DFT-PBE predicts that GeSi₃O₈ (Cmmm) has a lattice constant a of 6.053 Å, a lattice constant b of 6.106 Å and a lattice constant c of 5.496 Å.

DFT-PBEsol gives Si substituting for Ga (Si_Ga) in In₂GaAlSb₄ (indium gallium aluminum antimonide) (Pmm2) (1 in every 4 substituted) a lattice constant a of 4.481 Å, a lattice constant b of 8.964 Å, a lattice constant c of 6.350 Å, a mean distance from the doped site to its 4 nearest neighbours of 2.642 Å and a change in volume per atom of 0.808 %.

DFT-PBEsol predicts that Pb₂HfTiO₆ (lead hafnium titanium oxide) (Amm2) has a lattice constant a of 7.922 Å, a lattice constant b of 5.733 Å and a lattice constant c of 5.874 Å.

DFT-PBE gives CrB-type strontium monosilicide a lattice constant a of 4.819 Å, a lattice constant b of 11.40 Å, a lattice constant c of 4.052 Å, a density of 3.452 g/cm³, a mean distance to the nearest neighbour of 2.880 Å and a shortest distance between two atoms of 2.497 Å. Measurements on SrSi (Cmcm) find a = 4.826, b = 11.337, c = 4.052 Å (on the paper's own axes) and a density of 3.49 g/cm³ (X-ray).

DFT-PBEsol predicts that CsLiH₂O₂ (Pm) has a lattice constant a of 4.775 Å, a lattice constant b of 3.695 Å, a lattice constant c of 5.159 Å, a density of 3.178 g/cm³, a mean distance to the nearest neighbour of 1.448 Å and a mean distance from Li to its 3 nearest neighbours of 1.919 Å.

DFT-PBEsol predicts that C substituting for N (C_N) (site 6 of 6) in GaAlN₂ (gallium aluminum nitride) (Pm) (1 in every 12 substituted) has a lattice constant a of 5.073 Å, a lattice constant b of 2.926 Å, a lattice constant c of 7.240 Å, a mean distance from the doped site to its 6 nearest neighbours of 2.085 Å and a change in volume per atom of 1.194 %.

DFT-r2SCAN predicts that a free-standing 2D crystal of BiSb₃S₃Te₃ has a lattice constant a of 4.134 Å, a lattice constant b of 7.230 Å and a height between the outermost atoms of 7.046 Å.

DFT-PBE gives TaW3Si8 (C2/m) a lattice constant a of 8.582 Å, a lattice constant b of 3.240 Å and a lattice constant c of 12.58 Å.

DFT-PBEsol gives InAlSb₂ (indium aluminum antimonide) (R3m) a lattice constant a of 4.485 Å and a lattice constant c of 21.96 Å.

DFT-PBEsol gives In substituting for Zn (In_Zn) (7-fold site) in SrHfZn₄Sb₄ (strontium hafnium zinc antimonide) (P2/m) (doped with 25% indium) a lattice constant a of 6.867 Å, a lattice constant b of 5.037 Å, a lattice constant c of 7.001 Å, a mean distance from the doped site to its 7 nearest neighbours of 3.021 Å and a change in volume per atom of 4.873 %.

PBE+D3(BJ) predicts that Hf3Se5Te (R3) has a lattice constant a of 6.490 Å, a lattice constant c of 18.63 Å, a density of 7.755 g/cm³, a mean distance to the nearest neighbour of 2.688 Å and a mean spacing of the layers of 6.210 Å.

DFT-r2SCAN gives Ge substituting for Al (Ge_Al) in In₂Ga₃AlAs₆ (indium gallium aluminum arsenide) (P3m1) (1 in every 4 substituted) a lattice constant a of 4.113 Å, a lattice constant c of 20.30 Å, a mean distance from the doped site to its 4 nearest neighbours of 2.536 Å and a change in volume per atom of 0.568 %.

DFT-r2SCAN gives Ge substituting for In (next to 2 As and 2 Sb) in In2Ga3AsSb4 (Cm) (16.7% Ge) a lattice constant a of 14.53 Å, a lattice constant b of 4.408 Å, a lattice constant c of 10.72 Å, a mean distance from the doped site to its 4 nearest neighbours of 2.640 Å and a change in volume per atom of -0.041 %.

DFT-PBEsol predicts that Ti substituting for Mn in MnFe2Co (P4mm) (12.5% Ti) has a lattice constant a of 2.796 Å, a lattice constant c of 5.623 Å, a mean distance from the doped site to its 8 nearest neighbours of 2.459 Å and a change in volume per atom of 0.976 %.

DFT-PBEsol predicts that CrTaO4 (Cmmm) has a lattice constant a of 6.452 Å, a lattice constant b of 6.557 Å and a lattice constant c of 3.040 Å.

DFT-PBEsol gives Mg₂SnS₃ (magnesium tin sulfide) (P3̄m1) a lattice constant a of 3.788 Å and a lattice constant c of 9.492 Å.

DFT-r2SCAN predicts that Bi substituting for Te in Hg2STe (R3m) (1 in 7) has a lattice constant a of 4.409 Å, a lattice constant c of 21.99 Å, a mean distance from the doped site to its 4 nearest neighbours of 2.802 Å and a change in volume per atom of 0.283 %.

DFT (LDA) gives intermetallic SrAg₂Sn₂ (I4/mmm) a lattice constant a of 4.610 Å and a lattice constant c of 11.30 Å. In experiments on it, a = 4.67, c = 11.73 Å (single crystal, single-crystal X-ray diffraction).

DFT-r2SCAN predicts that W substituting for Ti (site 2 of 2) in Hf2Ti3CN4 (R-3m) (1 in 12) has a lattice constant a of 3.113 Å, a lattice constant c of 37.70 Å, a mean distance from the doped site to its 6 nearest neighbours of 2.180 Å and a change in volume per atom of 0.150 %.

DFT-PBE predicts that AgAl (P-6m2) has a lattice constant a of 2.965 Å, a lattice constant c of 4.441 Å, a density of 6.623 g/cm³, a mean distance to the nearest neighbour of 2.804 Å and a shortest distance between two atoms of 2.804 Å.

DFT (LDA) predicts that GeSc₂TiO₆ (R3) has a lattice constant a of 5.242 Å, a lattice constant c of 14.35 Å, a density of 4.469 g/cm³, a mean distance to the nearest neighbour of 1.984 Å and a mean distance from Sc to its 6 nearest neighbours of 2.107 Å.

PBE+D3(BJ) gives In₂Ga₂SSe₃ (P3m1) a lattice constant a of 3.851 Å and a lattice constant c of 16.36 Å.

DFT-PBEsol gives Zn substituting for Ga (Zn_Ga) in In₂GaAlO₆ (indium gallium aluminum oxide) (P6̄m2) (1 in every 4 substituted) a lattice constant a of 3.300 Å, a lattice constant c of 11.99 Å, a mean distance from the doped site to its 5 nearest neighbours of 1.981 Å and a change in volume per atom of 0.476 %.

DFT-PBE gives Hg substituting for In (Hg_In) in Sc₃InN₄ (scandium indium nitride) (I4/mmm) (1 in every 4 substituted) a lattice constant a of 4.559 Å, a lattice constant c of 9.247 Å, a mean distance from the doped site to its 6 nearest neighbours of 2.388 Å and a change in volume per atom of 0.702 %.

PBE+D3(BJ) gives Te substituting for Cl (Te_Cl) (next to 3 Mo) in WMoP₂Cl₂ (P3m1) (1 in every 8 substituted) a lattice constant a of 3.165 Å, a lattice constant c of 12.16 Å, a mean distance from the doped site to its 3 nearest neighbours of 2.712 Å and a change in volume per atom of 0.872 %.

DFT (LDA) gives Au substituting for Cu (Au_Cu) in HgBa₂CuO₄ (mercury barium copper oxide) (P4/mmm) (1 in every 4 substituted) a lattice constant a of 3.861 Å, a lattice constant c of 9.399 Å, a mean distance from the doped site to its 4 nearest neighbours of 2.002 Å and a change in volume per atom of 2.915 %.

DFT-PBE predicts that NaAgN₂O₄ (Cm) has a lattice constant a of 8.236 Å, a lattice constant b of 3.700 Å, a lattice constant c of 8.040 Å and a β of the conventional cell of 97.67 °.

DFT-PBEsol gives Si₇C (P4̄m2) a lattice constant a of 3.643 Å and a lattice constant c of 10.41 Å.

DFT-r2SCAN predicts that F substituting for O (F_O) (next to 1 Hf and 2 W) in HfW₂TiO₈ (hafnium tungsten titanium oxide) (Cmmm) (1 in every 16 substituted) has a lattice constant a of 6.649 Å, a lattice constant b of 6.998 Å, a lattice constant c of 5.933 Å, a mean distance from the doped site to its 3 nearest neighbours of 2.324 Å and a change in volume per atom of 1.300 %.

DFT-r2SCAN gives Sn substituting for Al (next to 8 Al, 2 Ta and 2 Ti) in TiTaAl6 (P4/mmm) (1 in 24) a lattice constant a of 3.841 Å, a lattice constant c of 8.580 Å, a mean distance from the doped site to its 12 nearest neighbours of 2.882 Å and a change in volume per atom of 1.258 %.

DFT-PBEsol gives Si₂CGe (Pmn2₁) a lattice constant a of 3.383 Å, a lattice constant b of 7.171 Å, a lattice constant c of 4.875 Å, a density of 3.954 g/cm³, a mean distance to the nearest neighbour of 2.020 Å and a shortest distance between two atoms of 1.911 Å.

DFT-PBEsol predicts that Ag substituting for In in Pt5InP (P4/mmm) (1 in 4) has a lattice constant a of 3.927 Å, a lattice constant c of 7.018 Å, a mean distance from the doped site to its 12 nearest neighbours of 2.833 Å and a change in volume per atom of -0.493 %.